Computed values

We ran DFT (PBEsol) on Pd2AgSn (Fm-3m) and found that its density of states within about 0.2 eV of the Fermi energy is 0.382 states/eV per atom, its ⟨vF⟩ is 9.397 10⁵ m/s, its shear modulus (VRH average) is 24.51 GPa, its VRH-averaged elastic modulus E is 69.88 GPa, its elastic stiffness constant C11 is 158.6 GPa and its elastic stiffness constant C12 is 154.6 GPa.
When cubic perovskite BaMoO3 (Pm-3m) (+1.2% biaxial strain in the (001) plane) is calculated with TPSS, the density of states within about 0.2 eV of the Fermi energy is 0.398 states/eV per atom, the total energy per atom referenced to zero strain is 3.305 meV per atom and the average in-plane stress (tensile positive) is 3.777 GPa.
We ran hybrid DFT (HSE06) on SnSi3 (Cmcm) and found that its calculated minimum vertical band gap is 1.019 eV.
We ran HSE12s+SOC on Ga5Al2P3Sb4 (R3m) (-3% (0001) biaxial strain) and found that its calculated E_gap is 0.0 eV.
When Au2HgSiS3Se (Cm) is calculated with RS-DDH, the calculated E_gap is 1.3 eV.
We ran hybrid DFT (HSE06) on Li2O (Fm-3m) (+1% uniaxial strain along [001]) and found that its calculated E_gap is 6.6 eV. When unstrained Li2O (Fm-3m) is measured, the band gap is 8.0 eV.
We ran DFT (PBEsol) on B2Al4P5As (P3m1) (+0.75% biaxial strain in the (0001) plane) (remark: without LO-TO splitting) and found that its highest phonon wavenumber at q = 0 (without LO–TO splitting) is 705 1/cm.
We ran MACE-MPA-0 (machine-learned potential) on SrZrTeO6 (P312) and found that its incompressibility is 84 GPa.
We ran r²SCAN+D3(BJ) on Cd3Zn3O2Te4 (Cm) and found that its density of states within about 0.4 eV of the Fermi energy is 0.144 states/eV per atom.
We ran r²SCAN+rVV10+SOC on Pb2Sn2SeSTe2 (Pm) and found that its energy of mixing ΔE_mix (reference states: PbSnSTe and PbSnSeTe, both in space group P21/m) is 1.288 meV per atom.
We ran HSE06+D3(BJ) on AlIn3O4Cl4 (Fmm2) and found that its mean atomic volume is 18 A^3/atom.
When AgPS (Pnma) (+2.4% (001) biaxial strain) is calculated with DFT (PBEsol) (remark: without LO-TO splitting), the highest phonon wavenumber at q = 0 (without LO–TO splitting) is 493 1/cm.
When wurtzite GaP (P63mc) is calculated with PET-OMAD-S (machine-learned potential), the shear modulus (VRH average) is 44.38 GPa, the VRH-averaged elastic modulus E is 111.7 GPa, the Γ-point frequency of the computational cell's topmost phonon branch is 355.6 1/cm, the VRH Poisson's ratio is 0.259, the longitudinal acoustic velocity (polycrystalline average) is 5.726 km/s and the aggregate shear-wave velocity VS is 3.267 km/s. Measurements on GaP (F-43m) find a Young's modulus of 142 GPa, a Poisson's ratio of 0.305 (298 K), a longitudinal speed of sound of 6.32 km/s (298 K) and a transverse speed of sound of 3.75 km/s. Measurements on GaP (zincblende, F-43m) find a shear modulus of 58 GPa (isotropic polycrystal average).
We ran DFT (r2SCAN) on W2MoSi (P42/mmc) and found that its phonon-induced electrical resistivity parallel to the basal plane at 300 K is 14.00 μΩ-cm, its ρc (phonon-limited, 300 K) is 13.30 μΩ-cm, its total EPC strength λ is 0.450 and its electron MFP at 300 K is 7.394 nm.
When In2AlAsSb2 (P3m1) (-1% (0001) biaxial strain) is calculated with DFT (PBEsol), the minimum optical phonon frequency ω_min at the Γ point (imaginary modes negative) is 23.70 1/cm.
When MgInAlTe4 (I-4) (uniaxial [100] strain of +2%) is calculated with TASK, the calculated E_gap is 2.2 eV.